Calculated properties

PBEsol gives AgCuIn2Te4 (I-42m) a V/N of 31.2 Å³/atom. r2SCAN predicts that Mn5S6 (P-31c) (remark: not the ground state) has a V/N of 18.2 Å³/atom. MACE-MPA-0 (machine-learned potential) gives ordered LaRhSi0.5Ge0.5N (Imma) (external pressure of 7.5 GPa) a V/N of 16.0 Å³/atom. SevenNet-l3i5 (machine-learned potential) gives KBe2BO3F2 (R32) a V/N of 12.4 Å³/atom. As measured, KBe2BO3F2 (R32) has a volume of 11.78 Å³/atom (diffraction). SevenNet-l3i5 (machine-learned potential) predicts that LiZr3O6 (Cm) has a V/N of 13.0 Å³/atom. HSE06+D3(BJ) predicts that C10H6Cl2N2O4 (P-1) (-2% biaxial strain in the (001) plane) (remark: doubtful: the cell isn't fully relaxed) has a V/N of 11.6 Å³/atom. As measured, unstrained C10H6Cl2N2O4 (P-1) has a volume of 12.31 Å³/atom (275 K, diffraction). HISS+SOC gives K2Tl3 (I4/mmm) a V/N of 38.1 Å³/atom. PBEsol gives LuFe2 (Fd-3m) a V/N of 14.3 Å³/atom.